Calculated properties

[DFT-r2SCAN] orthorhombic Sr3CaO4 (space group Cmmm): lattice constant a = 7.195 Å, lattice constant b = 10.17 Å, lattice constant c = 3.595 Å, density = 4.635 g/cm³, mean distance to the nearest neighbour = 2.518 Å
[DFT-HSE06] LaCrCl2F4 (space group I4/mmm), spins alternating (110) planes: largest spin moment on one atom = 2.876 μB
[GW (G₀W₀@PBEsol)] sillenite-type Bi12TiO20: theoretical smallest direct gap = 3.787 eV
[TPSS] hexagonal Hf4InC3 (space group P63/mmc): energy of formation = -0.99 eV per atom
[DFT-PBEsol] orthorhombic Ga7N3As3Sb (space group Imm2), ε_[100] = +2%, uniaxial: uniaxial stress, positive in tension = 1.480 GPa
[DFT (LDA)] triclinic Li2BeSiTe4 (space group P1): theoretical band gap = 0.46 eV
[BEEF-vdW] hexagonal InGeP (space group P63mc) (remark: doubtful: it relaxed to a cell whose proportions differ from the given one's by over 8%): volume = 24.1 Å³ per atom
[GAM] tetragonal Ba2Ag4Sn3P (space group P-4m2): theoretical band gap = 0.00 eV
[DFT-PBEsol] HgTe (space group P63/mmc): density of states within about 0.2 eV of the Fermi level = 0.523 states/eV per atom, mean Fermi velocity = 3.354 10⁵ m/s
[PBEsol+SOC] tetragonal UPt2In (space group I4/mmm), biaxially strained by +3% in the (001) plane: density of states within about 0.4 eV of the Fermi level = 1.559 states/eV per atom, largest spin moment on one atom = 0.677 μB, largest orbital moment on one atom, in size = 0.761 μB
[DFT-PBEsol] orthorhombic HfZrO2Se2 (space group Pmm2), P = 5 GPa: volume = 18.7 Å³ per atom
[BEEF-vdW] orthorhombic ZrSc2Ti3Sn3 (space group Amm2): energy of formation = -0.37 eV per atom
[DFT-PBEsol] TiIrCoCu (space group F-43m), on the lattice of TiIrCoAl: density of states within about 0.2 eV of the Fermi level = 1.117 states/eV per atom, mean Fermi velocity = 2.057 10⁵ m/s, spin polarisation near the Fermi level = -53.14 %, shear modulus (Hill average) = 44.11 GPa, Young's modulus (Hill average) = 122.7 GPa, elastic constant C11 = 201.1 GPa
[DFT-PBEsol] tetragonal BaRu2AsP (space group I4mm): lowest optical phonon at the zone centre (negative if imaginary) = 82.07 cm⁻¹
[DFT-r2SCAN] pyrite-type NiP2: volume = 13.4 Å³ per atom [observed: NiP2 (C2/c): volume 14.59 Å³/atom (diffraction)]
[DFT-r2SCAN] monoclinic Au7Cu2In2 (space group C2/m): mean distance from the Cu site to its 11 nearest neighbours = 2.952 Å
[DFT-PBEsol] orthorhombic Ag3AlF8 (space group C222): density of states within about 0.4 eV of the Fermi level = 0.512 states/eV per atom
[DFT-PBEsol] tetragonal La5Cu4Al (space group P4/mmm): elastic constant C44 = 24.68 GPa, Poisson's ratio (Hill average) = 0.339, longitudinal speed of sound in a polycrystal = 3.554 km/s, transverse speed of sound in a polycrystal = 1.754 km/s, elastic Debye temperature = 204.0 K
[DFT-PBEsol] tetragonal Nb2CoZn (space group P4/mmm): elastic constant C13 = 147.2 GPa, elastic constant C33 = 236.6 GPa, elastic constant C44 = 114.0 GPa, Poisson's ratio (Hill average) = 0.335, longitudinal speed of sound in a polycrystal = 5.521 km/s, transverse speed of sound in a polycrystal = 2.748 km/s
[DFT-PBEsol] AlCo3 (space group Pm-3m) (remark: doubtful): volume = 11.0 Å³ per atom
[SevenNet-l3i5 (machine-learned potential)] AlB4N5 (space group I-4): shear modulus (Hill average) = 189.2 GPa, Young's modulus (Hill average) = 467.3 GPa, elastic constant C11 = 512.1 GPa, elastic constant C12 = 155.2 GPa, elastic constant C13 = 203.9 GPa, elastic constant C33 = 497.2 GPa
[MACE-MPA-0 (machine-learned potential)] tetragonal Ni5CuAl4 (space group P4/mmm): shear modulus (Hill average) = 62.06 GPa, Young's modulus (Hill average) = 165.5 GPa, elastic constant C11 = 192.8 GPa, elastic constant C12 = 155.8 GPa, elastic constant C13 = 146.6 GPa, elastic constant C33 = 209.3 GPa
[DFT-HSE06] orthorhombic Sc3Ga2Al3P8 (space group Cmm2): theoretical band gap = 1.68 eV
[DFT-r2SCAN] orthorhombic MoPSb (space group Cmc21), biaxially strained by -0.8% in the (100) plane: density of states within about 0.2 eV of the Fermi level = 0.199 states/eV per atom, energy relative to the unstrained cell = 2.190 meV/atom, mean in-plane stress, positive in tension = -2.345 GPa